First-principles data

| crystal | symmetry | case | observed | theory | remark | result |
|---|---|---|---|---|---|---|
| Au4Cu | I4/mmm | - | - | DFT (r2SCAN) | - | unit cell dimension a 2.874 Å; unit cell dimension c 19.78 Å |
| SnSr2O4 | P42/ncm | cerium dopant on a strontium site, site fraction 1/8 | - | DFT (r2SCAN) | doubtful: the moment doesn't fit the electron count, so bands are partly filled on this k-mesh | total spin magnetic moment of the cell 1.249 Bohr magnetons; maximum site-projected spin moment 0.984 Bohr magnetons |
| SrPtAl2 | R-3m | - | - | DFT (PBEsol) | - | cell volume per atom 22.5 Å³/atom |
| Fr2Te3 | Cmc21 | - | - | hybrid DFT (HSE06) | - | unit cell dimension a 8.814 Å; b lattice parameter 12.61 Å; unit cell dimension c 8.933 Å; density ρ 5.547 g/cm3; nearest-neighbor distance averaged over all atoms 3.232 Å; minimum interatomic distance 2.764 Å |
| NiHf2Ge2 | C2/m | (010) surface plane, t_film = 5.9 Å | - | DFT (PBEsol) | - | density of electronic states g(E) within roughly 0.2 eV on either side of the Fermi level 0.851 states/eV per atom |
| WSSe | Pnnm | two-dimensional crystal, 1 monolayer | WSSe (alloy, P63/mmc): optical gap 1.77 eV (1 layer, micro-photoluminescence peak) | sX-LDA | - | theoretical min. direct gap 1.923 eV |
| Ba5Al6 | P-6m2 | La substituting for Ba (16-fold site), 1 in 15 | - | DFT (r2SCAN) | - | density of electronic states g(E) within roughly 0.4 eV on either side of the Fermi level 0.633 states/eV per atom |
| Zr2ScN3 | P-3m1 | (10-10) surface plane, t_film = 8.3 Å | - | r2SCAN+SOC | doubtful: it includes the strain energy of another functional's geometry | γ_surf 3.15 J m⁻² |
| NiLaCa2Sr | P4/mmm | neutral nickel vacancy, 30-atom cell, chemical potentials of the pure elements | - | SOGGA | doubtful: it includes the strain energy of another functional's geometry | defect formation energy 0.41 eV |
| Pt2Nb | - | (110) thin film, approx. thickness 10 Å, Ta instead of the outermost Nb | - | DFT (r2SCAN) | - | theoretical band gap 0.00 eV |
| Sn5AuP4 | I4/mmm | - | - | rev-vdW-DF2 | - | density of electronic states g(E) within roughly 0.2 eV on either side of the Fermi level 0.393 states/eV per atom |
| InCu3Ag2 | Cm | - | - | DFT (PBEsol) | - | minimum interatomic distance 2.489 Å |